First-principles data

[r²SCAN+rVV10] cadmium telluride in P63/m, hexagonal: bulk modulus B_0 = 30 GPa; vs experiment: CdTe (F-43m): bulk modulus = 42.4 GPa